tetragonal KLiTe (space group P4/nmm, No. 129) by HSE06 hybrid DFT -> computed band gap 3.36 eV
trigonal ThSn2O6 (space group P-31m, No. 162) by HSE06 hybrid DFT -> computed band gap 5.01 eV
cubic Y3Bi5O12 (space group I-43m, No. 217) by HSE06 hybrid DFT -> computed band gap 3.90 eV
monoclinic stannous tungstate (space group P2/c, No. 13) by HSE06 hybrid DFT -> computed band gap 3.10 eV; vs observed: SnWO4 (β, P213): band gap 2.7 eV (approximate)
orthorhombic Be2ThTe4 (space group Cccm, No. 66) by HSE06 hybrid DFT -> computed band gap 1.21 eV
Ba3V2O8 (space group R-3m) by r2SCAN meta-GGA -> computed band gap 4.19 eV; vs observed: optical gap 4.0 eV (rhombohedral, fundamental absorption boundary, optical absorption)
hexagonal molybdenum ditelluride (space group P63/mmc, No. 194) by DD-r2SCANH with spin-orbit coupling -> computed band gap 0.83 eV; vs observed: band gap 0.86 eV (2H, 300 K, near-infrared transmission in diamond anvil cell)
orthorhombic SrInPO4 (space group Pnma, No. 62) by HSE06 hybrid DFT -> computed band gap 3.95 eV
hexagonal Na2Zn2AsP (space group P-6m2, No. 187) by HSE06 hybrid DFT -> computed band gap 1.58 eV
TbScTa2O8 (space group P2) by HSE06 hybrid DFT (remark: 4f levels left out) -> computed band gap 5.85 eV
tetragonal BaHg2CdZn (space group P4/nmm, No. 129) by r2SCAN meta-GGA -> computed band gap 0.00 eV
hexagonal RbNaSn2P2 (space group P-6m2, No. 187) by optB88-vdW -> computed band gap 0.30 eV
orthorhombic Ta3O7F (space group Amm2, No. 38) by r2SCAN+rVV10 -> computed band gap 0.78 eV
tetragonal Th(CN2)2 (space group I4/mmm, No. 139) by HSE06 hybrid DFT -> computed band gap 3.74 eV
monoclinic Lu4Nb3VO16 (space group C2, No. 5) by r2SCAN+rVV10 -> computed band gap 3.06 eV
monoclinic KPt5(CN)11 (space group C2, No. 5) by r2SCAN meta-GGA -> computed band gap 3.22 eV
rhombohedral ordered Rb0.75Na0.25F (space group R-3m, No. 166) by HSE06 hybrid DFT -> computed band gap 7.68 eV
orthorhombic Al2O2Te (space group Cmc21, No. 36) by r2SCAN meta-GGA -> computed band gap 1.14 eV
trigonal thallium pyrovanadate (space group P-3m1, No. 164) by an optimally tuned hybrid with spin-orbit coupling -> computed band gap 3.35 eV
LaPO4 (space group I-42m) by HSE06 hybrid DFT -> computed band gap 6.80 eV; vs observed: LaPO4 (P21/c): optical gap 8.0 eV (host exciton creation energy near 10 K)
NaBa2NH2 (space group R-3m) by G0W0 with spin-orbit coupling -> computed band gap 2.75 eV
monoclinic Ge6SiAs4 (space group Cm, No. 8) by HSE06 hybrid DFT -> computed band gap 0.75 eV
triclinic Li2Dy3O(BO3)3 (space group P1, No. 1) by HSE06 hybrid DFT (remark: 4f levels left out) -> computed band gap 5.67 eV
tetragonal CaMg2SbN (space group P4/mmm, No. 123) by DD-r2SCANH with spin-orbit coupling -> computed band gap 0.61 eV